Formula  Symmetry  System  experiment  Method  Remark  Result
tetragonal ordered Zr0.5Ti0.5C(110) surface  P4/mmm, #123  6.8 Å film  -  DFT (LDA)  -  electron work function 4.34 eV
3R-CuInO2  -  -  -  DFT-HSE06  -  calculated band gap 1.66 eV
LiMgF3  Cmcm  -  -  DFT-PBEsol  -  D_calc 3.003 g/cc; mean nearest-neighbour distance 1.973 Å; length of lattice vector a 2.887 Å; lattice constant b 9.346 Å; c-axis lattice parameter 7.232 Å; mean Li–neighbor distance (8 nearest neighbors) 2.268 Å
trigonal Ga3Pt2  P-3m1, #164  gold incorporated on the platinum sublattice, 1 in 12  -  DFT-PBEsol  -  electronic DOS in a window of about ±0.4 eV centered on the Fermi energy 0.222 states/eV per atom
Co9S8  I4/mmm  P substituting for S (5-fold site), 1 in 16  -  DFT-PBEsol  -  electronic DOS in a window of about ±0.4 eV centered on the Fermi energy 0.410 states/eV per atom
δ-hafnium nitride(001) surface  -  11.4 Å film  -  DFT (LDA)  -  electronic DOS in a window of about ±0.2 eV centered on the Fermi energy 0.291 states/eV per atom
beta-MgCl2  P-3m1  -  MgCl2 (R-3m): band gap 9.2 eV  HSE06@PBE  -  calculated min. direct gap 6.944 eV
anhydrite (calcium sulfate)  -  -  volume 12.76 Å³/atom (diffraction)  DFT-r2SCAN  -  atomic volume 12.7 Å³ per atom
monoclinic GeHf3Sn2N8  Pm, #6  -  -  PET-OMat-S+D3(BJ) (machine-learned potential)  -  heat of formation -0.76 eV per atom
orthorhombic manganese phosphide(001) surface  Pnma, #62  11.6 Å film  bulk MnP (Pnma): band gap 0 eV (a metal, no gap)  DFT-PBEsol  -  calculated band gap 0.00 eV
CaB2SnO6  R-3  Sb substituting for Sn, 1 in 4  -  optB88-vdW  -  cell spin magnetic moment 1 Bohr magnetons; largest local spin magnetic moment μ_spin 0.249 Bohr magnetons
monoclinic ordered Ge0.5Si2.5N4  Pm, #6  carbon incorporated on the nitrogen sublattice (site 3 of 8), 1 in 16  -  DFT-r2SCAN  -  largest local spin magnetic moment μ_spin 0.404 Bohr magnetons
TiTaAl2  P2/m  Ge substituting for Al (next to 6 Al, 2 Ta and 4 Ti), 1 in 18  -  DFT-r2SCAN  -  electronic DOS in a window of about ±0.4 eV centered on the Fermi energy 0.784 states/eV per atom
orthorhombic ordered Ta0.25Nb0.75N(100) surface  Imm2, #44  4.4 Å film  -  DFT-r2SCAN  doubtful: it includes the strain energy of another functional's geometry  surface energy per unit area 2.78 J/m²
zirconium germanate  -  slab model of the (001) surface, about 11 Å thick  -  DFT-PBE  -  EA 3.88 eV
AuAg9In2  P4/mmm  neutral In-on-Ag antisite (site 2 of 4), 24-atom cell  -  DFT (LDA)  doubtful  electronic DOS in a window of about ±0.4 eV centered on the Fermi energy 0.295 states/eV per atom
monoclinic ordered NaMgSb0.5P0.5  Cm, #8  -  -  MACE-MPA-0 (machine-learned potential)  -  compression modulus 27 GPa
tetragonal Al3NiRu  I4mm, #107  -  -  PET-OMat-S (machine-learned potential)  -  heat of formation -0.62 eV per atom
rock-salt AgCl  Fm-3m  -  band gap 3.2 eV (rock-salt, 300 K, indirect)  DFT-HSE06  -  calculated band gap 2.40 eV
germanium(001) surface  -  13.0 Å film, hydrogen-capped  -  RPBE  -  ionisation energy 4.57 eV
HfNbSi2O8  I-4m2  In substituting for Si (site 1 of 2), 1 in 6  -  DFT-PBE  -  electronic DOS in a window of about ±0.4 eV centered on the Fermi energy 0.206 states/eV per atom
MgBiSbO6  P42nm  -  -  DFT-r2SCAN  -  D_calc 6.960 g/cc; mean nearest-neighbour distance 2.011 Å; length of lattice vector a 4.757 Å; c-axis lattice parameter 9.510 Å; mean Bi–neighbor distance (6 nearest neighbors) 2.104 Å; mean Sb–neighbor distance (6 nearest neighbors) 1.992 Å
MoSeTe  P3m1  sheet, 1 layer  -  DFT-HSE06  -  calculated min. direct gap 1.946 eV
trigonal ordered Cd0.5Mg0.5S(11-20) surface  P3m1, #156  4.1 Å film  -  HSE06@PBE  -  calculated band gap 3.91 eV